Calculated properties

When GaLi3P2 (Cmce, no. 64) is calculated with r²SCANh, the theoretical band gap is 2.09 eV. Experimentally, it has a band gap of 2.18 eV (powder, UV-Vis reflectance). When ThMn2GaC (Cmcm) is calculated with r²SCAN, the theoretical band gap is 0.00 eV. We ran HSE on CdTlO2Cl (C2/m, no. 12) and found that its theoretical band gap is 1.21 eV. When Bi2Ba4Te (I4/mmm, no. 139) is calculated with r²SCAN, the theoretical band gap is 0.32 eV. When AlKS2 (P2_12_12_1, no. 19) is calculated with HSEsol, the theoretical band gap is 4.82 eV. When HfGa2Te4 (R-3m, no. 166) is calculated with HSE, the theoretical band gap is 0.45 eV. When AcOCl (P4/nmm) is calculated with HSE, the theoretical band gap is 5.72 eV. We ran HSEsol on AlSi4C4N (P3m1) and found that its theoretical band gap is 2.37 eV. We ran HSE on BiLuSe3 (P2_1/m, no. 11) and found that its theoretical band gap is 2.13 eV. When TiRaO3 (P6_3mc, no. 186) is calculated with r²SCAN, the theoretical band gap is 2.73 eV. When double perovskite WCdBa2O6 is calculated with r²SCAN, the theoretical band gap is 3.52 eV. We ran GGA-PBEsol on Mn2LaGe2 (I4/mmm, no. 139) and found that its theoretical band gap is 0.00 eV. We ran GGA-PBE on CoNiGeO4 (Imma, no. 74) and found that its theoretical band gap is 0.26 eV. We ran r²SCAN+rVV10 on EuIF (P4/nmm, no. 129) and found that its theoretical band gap is 1.33 eV. We ran r²SCAN+U+rVV10 on manganous fluoride (MnF2) (Pnma, no. 62) and found that its theoretical band gap is 3.43 eV. Experiment gives MnF2 (rutile, P42/mnm) a band gap of 9.0 eV. We ran r²SCAN on PtPb2I (R-3m) and found that its theoretical band gap is 0.00 eV.